C4H5BrClN3 [P-1], at 0.5 GPa / rVV10 / calculated lowest direct bandgap 2.173 eV
C26H16S2 [P21/c] / rVV10 / calculated E_g 2.14 eV
TaVTi2Se8 [No. 2] / optB88-vdW / near-Fermi-level density of states (DOS, window half-width ≈ 0.4 eV) 0.507 states/eV per atom / spin polarization around the Fermi energy 39.49 % / largest atomic spin magnetic moment 1.566 μ_B
Mg2LaInSi [No. 107] / DFT (PBEsol) / heat of formation -0.40 eV atom⁻¹
Sc2TaMn2 [No. 65] / PBEsol+DMFT / largest screened d-shell local moment in the paramagnetic phase 0.772 μ_B / maximum instantaneous local moment of a d shell 2.120 μ_B / mass enhancement m*/m 1.628
CrBi4Te7 [No. 12], biaxially strained by +0.8% in the (010) plane / DFT (r2SCAN) / near-Fermi-level density of states (DOS, window half-width ≈ 0.4 eV) 0.170 states/eV per atom / spin polarization around the Fermi energy 85.03 % / largest atomic spin magnetic moment 3.840 μ_B / elastic strain energy 0.621 meV atom⁻¹ / average in-plane stress (tensile positive) 0.346 GPa
h-boron nitride, ε_[1-100] = -1.2%, uniaxial / GW (G₀W₀@PBE) / calculated E_g 5.14 eV [experiment: unstrained BN (hexagonal, P63/mmc): band gap = 5.9 eV]
Ga2Al4Sb3As3 [No. 156] / GAM / minimum optical phonon frequency ω_min at the Γ point (imaginary modes negative) 34.81 cm^-1
Rb3NbO8 [No. 121] / hybrid DFT (HSE06) / cell parameter a 7.117 Å / c-axis lattice parameter 8.177 Å / density 3.827 g/cm3 / average nearest-neighbour interatomic distance 1.857 Å [experiment: a = 7.061, c = 8.063 Å (single crystal, single-crystal X-ray diffraction)]
Y4IrS3 [No. 65] / AM05 (remark: doubtful: it includes the strain energy of another functional's geometry) / heat of formation -1.63 eV atom⁻¹
C6H9AlF3NO [No. 14] / rVV10 / modulus of rigidity (Hill average) 4.42 GPa / E_Hill 11.77 GPa / Hill-averaged Poisson ratio 0.332
InGaS3 [P61] / hybrid DFT (HSE06) / cell parameter a 6.790 Å / c-axis lattice parameter 18.14 Å / density 3.863 g/cm3 / average nearest-neighbour interatomic distance 2.312 Å / minimum first-shell coordination distance d_min of S 2.251 Å / distance from S to its farthest first-shell neighbor 2.692 Å [experiment: a = 6.631, c = 17.929 Å (single crystal, 100 K, single-crystal X-ray diffraction)]
ordered RuCoCuAl0.5Ga0.5 [No. 99] / DFT (PBEsol) / near-Fermi-level density of states (DOS, window half-width ≈ 0.2 eV) 1.133 states/eV per atom / spin polarization around the Fermi energy -42.89 % / largest atomic spin magnetic moment 1.086 μ_B
ordered Ta1.5Nb0.5WAg [No. 25] / MACE-MPA-0 (machine-learned potential) (remark: doubtful: it relaxed to a cell whose proportions differ from the given one's by over 8%) / volume per atom 18.0 A^3/atom
Zr6CuSn [No. 200], ε_[111] = -1%, uniaxial / PBEsol+DMFT / largest screened d-shell local moment in the paramagnetic phase 0.000 μ_B / maximum instantaneous local moment of a d shell 0.444 μ_B / mass enhancement m*/m 1.000
Ti2MnIn [P4/mmm], at 2 GPa / DFT (PBEsol) / volume per atom 15.4 A^3/atom
Co3Pd [P63/mmc], spins alternating (0001) planes / DFT (r2SCAN) / volume per atom 12.0 A^3/atom
Mn2Au10AlIn [I4/mmm], spins ferromagnetic / AM05 (remark: doubtful: it includes the strain energy of another functional's geometry) / heat of formation 0.02 eV atom⁻¹
Mg3S2Te [P-3m1], -2% uniaxial strain along [11-20] / PBE0 / calculated lowest direct bandgap 2.330 eV
Rh8Li3ZnGe4 [No. 139] / DFT (PBEsol) / near-Fermi-level density of states (DOS, window half-width ≈ 0.4 eV) 0.268 states/eV per atom / modulus of rigidity (Hill average) 80.70 GPa / E_Hill 207.6 GPa / elastic modulus C11 293.6 GPa / elastic modulus C12 132.3 GPa / elastic modulus C13 96.26 GPa
PbCd3S4 [No. 6], biaxially strained by +1.5% in the (001) plane / PET-OMat-S+D3(BJ) (machine-learned potential) / volume per atom 26.8 A^3/atom
BaSr3Pt4Te4 [C2/m], +1% uniaxial strain along [010] / MACE-MPA-0 (machine-learned potential) / elastic strain energy 0.442 meV atom⁻¹ / uniaxial tensile stress (negative in compression) 0.512 GPa
HoFe3B2 [No. 191] / DFT (LDA) (remark: doubtful) / near-Fermi-level density of states (DOS, window half-width ≈ 0.2 eV) 1.948 states/eV per atom
NaSr2Fe2N3 [No. 15], ε_[100] = -4.5%, uniaxial / PBEsol+DMFT / largest screened d-shell local moment in the paramagnetic phase 2.439 μ_B / maximum instantaneous local moment of a d shell 2.739 μ_B